EuBS3O12 (C2/c): theory against experiment

Volume
- calculated, r2SCAN: 12.84 Å³/atom
- measured: 12.65 Å³/atom (300 K, diffraction)